Simulation summary

r²SCAN predicts that AgTl (space group No. 123) (remark: doubtful: it relaxed to a cell whose proportions differ from the given one's by over 8%) has a formation enthalpy of 0.16 eV atom⁻¹. GGA-PBE gives ordered InP0.5Sb0.5 (space group No. 160) (at 2 GPa) a volumetric change of -3.967 %. GGA-PBEsol predicts that w-boron nitride (space group No. 186) (-2% biaxial strain in the (10-10) plane) has an E_strain of 16.39 meV atom⁻¹ and an average in-plane stress (tensile positive) of -22.63 GPa. PBE+D3(BJ) gives Hf2ZrS6 (space group No. 148) (+1.5% biaxial strain in the (0001) plane) a strain perpendicular to the (0001) plane of -0.606 %. MACE-MPA-0 (machine-learned potential) gives a sheet of CoBrCl (remark: without LO-TO splitting) a highest-frequency Γ mode without LO–TO splitting of 197 cm-1. PW91 gives In2AlP3 (space group No. 119) a hole effective mass (harmonic mean over directions) of 0.199 m_e. WC predicts that Co5Ni (space group No. 10) (+1.5% biaxial strain in the (001) plane) has a magnetic moment of 1.47 Bohr magnetons per atom. PET-OMAD-S (machine-learned potential) predicts that TiTa4NbC6 (space group No. 8) (-1.5% uniaxial strain along [010]) has an E_strain of 2.853 meV atom⁻¹ and an axial stress under uniaxial loading (tensile positive) of -5.579 GPa. GGA-PBE predicts that ordered Zn3Ga0.5Al1.5O6 (space group No. 8) (+2% uniaxial strain along [001], other dimensions held) has a hole effective mass (harmonic mean over directions) of 1.147 m_e, an E_strain of 3.003 meV atom⁻¹ and an axial stress under uniaxial loading (tensile positive) of 4.296 GPa. PBE+D3(BJ) predicts that B32 lithium aluminide (+3% uniaxial strain along [001], other dimensions held) (remark: without LO-TO splitting) has a highest-frequency Γ mode without LO–TO splitting of 384 cm-1. LDA gives Ti4TaNb2Al9 (space group No. 47) (+1% biaxial strain in the (010) plane) a unit cell dimension a of 5.609 Å, a cell length b of 5.525 Å, a lattice constant c of 8.157 Å, a density ρ of 5.262 g cm⁻³, a mean NN distance of 2.760 Å and a distance from titanium to the closest atom in its first coordination shell of 2.763 Å. rev-vdW-DF2 gives AsI3 (arsenic triiodide) (space group No. 148) a calculated E_gap of 1.93 eV. As measured, it has a band gap of 2.54 eV (single crystal, linear extrapolation to 0 K). r²SCAN gives Be5Hf (space group No. 191) (+4.5% shear strain between [1-100] and [0001]) an average DOS within approximately ±0.2 eV of the Fermi level of 0.215 states/eV per atom, an E_strain of 11.09 meV atom⁻¹ and a σ_shear of 7.821 GPa. MACE-MPA-0+D3(BJ) (machine-learned potential) predicts that ordered Ta0.25Nb0.75P (space group No. 25) has an arithmetic mean of the Voigt and Reuss shear moduli of 128.7 GPa, an aggregate Young's modulus Y (VRH) of 332.1 GPa, a Hill-averaged Poisson ratio of 0.290, a longitudinal sound velocity vl (polycrystalline) of 7.355 km s⁻¹, a polycrystalline shear wave velocity of 3.999 km s⁻¹ and a Debye temperature from elastic constants of 538.0 K. PET-MAD-S 1.6 (machine-learned potential) gives CaF2-type nickel disilicide (-1% biaxial strain in the (001) plane) a volume per atom of 12.8 Å³ per atom. In the lab, unstrained NiSi2 (Fm-3m) shows a volume of 13.17 Å³/atom (diffraction). PBE+U predicts that EuNi9Ge4 (space group No. 140) has a formation enthalpy of -0.35 eV atom⁻¹. GFN1-xTB (tight binding) predicts that NbMo3S8 (space group No. 25) (+1.5% uniaxial strain along [001]) (remark: doubtful: it relaxed to a cell whose proportions differ from the given one's by over 8%) has a calculated E_gap of 0.00 eV. PBE+D3 gives LaCuNCl (space group No. 160) (at 1.5 GPa) a volume per atom of 22.7 Å³ per atom. LAK gives LiFeH4 (space group Cmmm) (remark: doubtful: it includes the strain energy of another functional's geometry) a formation enthalpy of 0.10 eV atom⁻¹. rev-vdW-DF2 predicts that ZrNbN2 (space group No. 123) (+2% uniaxial strain along [001], other dimensions held) has an average DOS within approximately ±0.2 eV of the Fermi level of 0.449 states/eV per atom, an E_strain of 7.605 meV atom⁻¹ and an axial stress under uniaxial loading (tensile positive) of 10.85 GPa. GGA-PBE gives TbReMnGe2 (space group No. 74) a unit cell dimension a of 3.989 Å, a cell length b of 4.154 Å and a lattice constant c of 21.34 Å. SevenNet-l3i5 (machine-learned potential) gives Zn3SeTe2 (space group No. 36) a formation enthalpy of -0.54 eV atom⁻¹. SCAN gives ordered Ba0.5Sr0.5TiO3 (space group No. 123) (+1.6% uniaxial strain along [001]) a calculated E_gap of 2.10 eV. In experiments on Ba0.5Sr0.5TiO3 (alloy, Pm-3m), the optical gap is 3.05 eV (film, spin-coated at 5500 rpm on Si(100), annealed 850 C, reflectance Tauc plot). SevenNet-0 (machine-learned potential) predicts that AlPb2TaO6 (space group No. 225) has a lowest ω_opt(Γ) (< 0 if imaginary) of -38.17 cm-1. GGA-PBEsol predicts that ScTaSn2 (space group No. 31) has a unit cell dimension a of 4.209 Å, a cell length b of 7.296 Å, a lattice constant c of 5.518 Å, a density ρ of 9.081 g cm⁻³ and a mean NN distance of 2.805 Å. GW (G0W0@PBE) predicts that ordered Mg0.5Zn0.5F2 (space group No. 65) (+4.5% shear strain between [010] and [001]) has a calculated E_gap of 8.74 eV. GGA-PBE predicts that FeGeO3 (iron metagermanate) (space group No. 15) (+3% biaxial strain in the (001) plane) has a magnetic moment of 0.80 Bohr magnetons per atom. PET-MAD-S 1.6 (machine-learned potential) gives rock-salt rubidium fluoride (-1% biaxial strain in the (110) plane) a lowest ω_opt(Γ) (< 0 if imaginary) of 156.7 cm-1. PBEsol+D3 gives ilmenite cadmium metastannate (-1% biaxial strain in the (0001) plane) a hole effective mass (harmonic mean over directions) of 2.094 m_e, an E_strain of 2.390 meV atom⁻¹ and an average in-plane stress (tensile positive) of -2.941 GPa. PET-OMat-S (machine-learned potential) predicts that SnBi (space group No. 166) has a formation enthalpy of 0.11 eV atom⁻¹. optB86b-vdW gives Sr2LaTaAs4 (space group No. 12) an average DOS within approximately ±0.2 eV of the Fermi level of 0.208 states/eV per atom. GGA-PBE gives η-W3Fe3C a unit cell dimension a of 11.05 Å. When it is measured, a = 11.04 Å (cubic).